First-principles data

K3AsS4 in Pnma, (001) surface
functional: DFT (r2SCAN)
γ_surf: 0.23 J/m2

monoclinic Al₂Au₂Zr in C2/m
functional: DFT (r2SCAN)
crystal density: 10.24 g/cm³
signed distance to the hull of all other phases (positive above): 1 meV per atom
cohesive energy per atom: 4.54 eV atom⁻¹
total density of states (TDOS) at EF: 0.33 per eV per atom

triclinic La₂SiO₄ in P1
functional: DFT (r2SCAN)
net spin moment: 0.00 μ_B/atom

Zr2W3B3 in P-3m1
functional: DFT (r2SCAN)
ΔEf: -0.34 eV atom⁻¹

rhombohedral OsCa₃LiO₆ in R-3c
functional: hybrid DFT (HSE06)
net spin moment: 0.00 μ_B/atom

rhombohedral Ba₂V₃PF₂₄ in R3m
functional: hybrid DFT (HSE06)
V/N: 15.8 Å³ per atom

monoclinic GaLi₅S₄ in P2₁/m
functional: r2SCANh
theoretical direct gap Eg^dir: 4.31 eV
crystal density: 2.31 g/cm³
signed distance to the hull of all other phases (positive above): 16 meV per atom

triclinic Gd₁₆O₂₃ in P1
functional: DFT (r2SCAN)
ΔEf: -3.64 eV atom⁻¹

orthorhombic CrMo₃C₃ in Pca2₁
functional: DFT (r2SCAN)
ΔEf: -0.04 eV atom⁻¹

orthorhombic RuGa₂O₆ in Pmc2₁
functional: DFT (r2SCAN)
V/N: 11.3 Å³ per atom

trigonal Ac₂O₂Se in P-3m1
functional: r2SCAN+rVV10
V/N: 22.9 Å³ per atom

tetragonal IrRuTiO₆ in P4₂nm
functional: r2SCAN+U
maximum on-site magnetic moment: 0.89 μB
saturation magnetisation μ_0M_s: 0.12 T
abs(P(EF)): 26 %
E(lowest non-FM order) − E(FM): 54.1 meV per magnetic atom

orthorhombic iron oxyhydroxide in Pmc2₁
functional: r2SCAN+U+rVV10
maximum on-site magnetic moment: 3.78 μB
saturation magnetisation μ_0M_s: 0.00 T
E(lowest non-FM order) − E(FM): -281.2 meV per magnetic atom
experimental value: FeO(OH) (Pnma): ordered moment 3.64 μB (for Fe, 64.8 K, neutron powder diffraction); FeO(OH) (α, goethite, Pnma): saturation magnetisation 0.0025 T (298 K, approximate, weak ferromagnetism of antiferromagnet)

rhombohedral Ba₄O₃ in R-3m
functional: DFT (r2SCAN)
net spin moment: 0.00 μ_B/atom

GaRuO3 in P2/c
functional: DFT (r2SCAN)
ΔEf: -1.47 eV atom⁻¹

hexagonal Os₅Re₄B in P-6m2, no spin
functional: DFT (r2SCAN)
ΔEf: -0.12 eV atom⁻¹

trigonal Mn₃Na₂O₄ in P-3m1
functional: r2SCAN+U
magnetisation with non-collinear order allowed: 0.00 T
net moment per magnetic atom from an unconstrained noncollinear calculation: 0.00 μB

orthorhombic Mo₂SnO₆ in Pbcn
functional: r2SCAN+U+rVV10
net spin moment: 0.00 μ_B/atom

CoB in Pnma, double counting: fixed, bands: r2scan, kelvin: 600
functional: r2SCAN+DMFT at 600 K with a fixed double counting, paramagnetic
paramagnetic DMFT band gap: 0.0 eV
DMFT mass enhancement: 1.28
largest screened local moment along one axis from paramagnetic DMFT: 0.05 μB
experimental value: CoB (Pnma): band gap 0 eV (a metal, no gap)

Y2CrNiSi4 in Pmmn, (112) surface
functional: DFT (r2SCAN)
γ_surf: 1.46 J/m2

triclinic Sc₂BiSe₅ in P-1
functional: r2SCAN+rVV10
net spin moment: 0.00 μ_B/atom

(011)-oriented monoclinic In₂Tl₄Se₅ surface in P2₁/c
functional: r2SCAN+rVV10
γ_surf: 0.31 J/m2

trigonal Bi₂Be₃P₄ in P-3m1
functional: r2SCAN+rVV10
V/N: 17.4 Å³ per atom

BaN2 in P42/mnm
functional: DFT (r2SCAN)
crystal density: 4.57 g/cm³
cohesive energy per atom: 4.49 eV atom⁻¹